Simulation summary

rhombohedral WCl$_3$ (space group R$\bar{3}$c, No. 167)
functional: r²SCAN+U+rVV10
maximum local magnetic moment: 1.86 μ_B
saturation magnetization: 0.00 T
energetic preference for ferromagnetism over the lowest-lying alternative ordering: -9 meV per magnetic atom

Ga2Si4O11 (space group P1)
functional: r²SCAN+rVV10
computed E$_g$: 4.34 eV

Lu3Zn2P3S2 (space group R3m)
functional: r²SCAN+rVV10
E$_{form}$: -1.47 eV atom⁻¹

monoclinic CsInP$_2$ (space group P2$_1$, No. 4)
functional: r²SCAN+rVV10
E$_{form}$: -0.51 eV atom⁻¹

trigonal ScTi$_3$Se$_8$ (space group P$\bar{3}$m1, No. 164)
functional: r2SCAN
average volume per atom: 23.2 Å³/atom

tetragonal NaRhPb$_4$ (space group I4/mcm, No. 140)
functional: r2SCAN
E$_{form}$: -0.17 eV atom⁻¹

MnVO3 (space group Cc)
functional: r²SCAN+U
E$_{form}$: -2.27 eV atom⁻¹

ilmenite NiMnO$_3$
functional: PBE+U
computed E$_g$: 1.87 eV
measured: NiMnO3 (rhombohedral, R-3): band gap = 2.2 eV (nanostructure, UV-visible absorption)